First-principles data

When PdNi$_6$Sn$_4$ [P3m1, no. 156] is calculated with PBEsol, the near-Fermi-level density of states (DOS, window half-width ≈ 0.4 eV) is 0.583 states/eV per atom.
When C$_4$H$_6$N$_2$O$_4$ [P-1, no. 2] (under 1 GPa pressure) is calculated with HSE06+D3(BJ), the computed electronic band gap is 4.61 eV.
In the lab, ScAuSn (F-43m) shows a volume of 22.04 Å³/atom (diffraction). When ScAuSn [P-6m2] is calculated with PBEsol, the V/N is 20.1 Å3/atom.
When Ag$_4$Cd$_2$SnGeS$_8$ [Pm, no. 6] (under 4.5 GPa pressure) is calculated with SCAN, the effective mass of electrons is 0.16 m_e.
We ran AM05 on Sc$_2$SSe$_2$ [C2/m, no. 12] and found that its effective mass of electrons is 0.38 m_e.
We ran WC on MnFe$_8$Pt$_3$ [Pmmm, no. 47] (remark: not the ground state) and found that its net magnetization is 1.92 μ_B/atom.
We ran HISS on CoSnF$_6$ [I4/m, no. 87] ((101)-layered antiferromagnetic order) and found that its highest spin magnetic moment among all atomic sites is 2.748 μ_B.
When Ge$_3$Si$_4$C$_3$ [Cm, no. 8] (under 16 GPa pressure) is calculated with HSE06, the computed electronic band gap is 0.00 eV.
When Ti$_4$CoCu$_8$Al$_3$ [P4/mmm, no. 123] is calculated with PBEsol, the polycrystalline transverse sound velocity is 2.930 km/s and the Debye temperature derived from elastic moduli is 414.6 K.
We ran PBEsol on TiIrSi [Pnma, no. 62] and found that its V/N is 14.3 Å3/atom.
We ran PBEsol on Fe$_6$CoPt$_2$Ru [P4mm, no. 99] and found that its near-Fermi-level density of states (DOS, window half-width ≈ 0.2 eV) is 0.921 states/eV per atom, its spin polarisation in the vicinity of the Fermi level is -27.90 % and its highest spin magnetic moment among all atomic sites is 2.884 μ_B.
We ran r2SCAN+SOC on La$_{12}$PdAuIn$_4$ [P-62m, no. 189] ((0001) in-plane biaxial strain of -2.25%) and found that its near-Fermi-level density of states (DOS, window half-width ≈ 0.4 eV) is 1.187 states/eV per atom.
We ran r2SCAN+D3(BJ) on C$_4$H$_4$N$_8$O$_2$ [P2$_1$/c, no. 14] (+1.2% axial strain in the [001] direction) and found that its ΔE vs. the undeformed cell is 0.006 meV/atom and its longitudinal stress in uniaxial tension (+) or compression (−) is 0.051 GPa.
We ran GAM on InAlBAs3 [P3m1, no. 156] (P3m1 order with 50% unlike pairs) and found that its computed electronic band gap is 0.00 eV.
We ran PBEsol on TaV$_2$Si$_6$ [C222, no. 21] ((001) in-plane biaxial strain of -1.5%) and found that its near-Fermi-level density of states (DOS, window half-width ≈ 0.2 eV) is 0.512 states/eV per atom, its ΔE vs. the undeformed cell is 8.427 meV/atom and its average of the two in-plane principal stresses (tension taken as positive) is -6.868 GPa.
When VZrCN [R3m, no. 160] is calculated with PBEsol, the near-Fermi-level density of states (DOS, window half-width ≈ 0.2 eV) is 0.439 states/eV per atom and the average v$_F$ is 4.089 10⁵ m/s.
When Mg$_2$CuAlSe$_4$ [I-42m, no. 121] is calculated with SCAN (remark: doubtful: it includes the strain energy of another functional's geometry), the enthalpy of formation is -1.07 eV per atom.
When NbSn2S5Se [P3m1] (-1.5% uniaxial strain along [11-20]) is calculated with rev-vdW-DF2, the near-Fermi-level density of states (DOS, window half-width ≈ 0.2 eV) is 0.272 states/eV per atom, the ΔE vs. the undeformed cell is 1.978 meV/atom and the longitudinal stress in uniaxial tension (+) or compression (−) is -1.887 GPa.
When CsKCdPb [Ama2, no. 40] is calculated with PBEsol, the Debye temperature derived from elastic moduli is 103.2 K.
When MoSe2 [P21/m] (-3.6% biaxial strain in the (001) plane) is calculated with PBEsol+DMFT, the highest long-lived on-site d-electron moment in the paramagnetic (PM) phase is 0.086 μ_B, the largest instantaneous d-electron local moment is 1.728 μ_B and the m*/m$_{band}$ is 1.055.
We ran r2SCAN+rVV10 on dimercury diiodide [I4/mmm, no. 139] and found that its effective mass of electrons is 0.20 m_e.
When stannous telluride [Pnma, no. 62] (+3.6% [010]/[001] shear strain) is calculated with r2SCAN+rVV10, the ΔE vs. the undeformed cell is 4.369 meV/atom and the shear stress τ is 1.203 GPa.
We ran mTASK on CoAg$_2$Cu$_2$ [I4/mmm, no. 139] ((001) in-plane biaxial strain of -1%) and found that its near-Fermi-level density of states (DOS, window half-width ≈ 0.2 eV) is 0.375 states/eV per atom, its spin polarisation in the vicinity of the Fermi level is -33.89 % and its highest spin magnetic moment among all atomic sites is 2.008 μ_B.
We ran r2SCAN on RaN$_2$ [C2/c, no. 15] and found that its unit-cell edge length a is 7.351 Å, its lattice parameter b is 4.521 Å, its unit-cell parameter c is 7.538 Å, its ρ$_{calc}$ is 6.972 g/cm^3, its average nearest-neighbor distance ⟨d$_{NN}$⟩ is 1.733 Å and its β (conventional cell) is 105.0 degrees.